1. MgCdZn2S4 [P3m1]: PET-OMat-S (machine-learned potential) (remark: without LO-TO splitting) highest optical phonon frequency at Γ 368 1/cm
2. Sr2CuO2Br2 [No. 139]: DFT-PBE unit-cell edge length a 3.996 angstrom, unit-cell edge length c 19.18 angstrom, crystallographic density Dx 4.670 g cm⁻³, average nearest-neighbour interatomic distance 2.510 angstrom, minimum interatomic distance 1.998 angstrom; vs measured: a = 3.991, c = 17.136 Å (single crystal, single-crystal X-ray diffraction)
3. CoFe2O4 [Fd-3m]: DFT-PBE electronic DOS in a window of about ±0.4 eV centered on the Fermi energy 0.725 states/eV per atom, spin polarization around the Fermi energy -92.22 %, highest spin moment of any atom 2.222 μB
4. wurtzite CdO(10-10) surface, 15.5 Å film: DFT (LDA) average nearest-neighbour interatomic distance 2.120 angstrom, distance between the top and bottom atomic planes of the slab 13.47 angstrom, minimum interatomic distance 2.057 angstrom
5. HfZrTi2N4 [No. 2], Ti-site Mo (Mo_Ti), 1 in 8: DFT (LDA) (remark: doubtful: it includes the strain energy of another functional's geometry) substitutional energy 2.93 eV
6. Sn3GeSe8 [No. 10]: r2SCAN+D3(BJ) volume per atom 25.5 Å³/atom
7. SnPt2S2TeSe3, two-dimensional crystal: LAK (remark: doubtful) EA 4.10 eV
8. VMoN2 [P-3m1], (10-10) surface, 7.3 Å film: DFT-PBE surface energy per unit area 2.06 J m-2
9. rock-salt TaC [Fm-3m]: DFT-PBE unit-cell edge length a 4.476 angstrom, crystallographic density Dx 14.29 g cm⁻³, average nearest-neighbour interatomic distance 2.238 angstrom, average distance between Ta and its 6 nearest neighbours 2.238 angstrom; vs measured: a = 4.46 Å (fcc), density = 14.5 g/cm³ (cubic, 293 K)
10. Cr3Si-type Nb3Al: DFT-r2SCAN unit-cell edge length a 5.180 angstrom, crystallographic density Dx 7.305 g cm⁻³, average nearest-neighbour interatomic distance 2.666 angstrom, average distance between Al and its 12 nearest neighbours 2.896 angstrom; vs measured: a = 5.187 Å (experimental column of Table I), density = 7.3 g/cm³ (A15)
11. RbNiCl3 [P63/mmc]: DFT-PBE ΔHf -1.23 eV/atom
12. TaWS4, sheet: DFT (LDA) electronic DOS in a window of about ±0.4 eV centered on the Fermi energy 0.414 states/eV per atom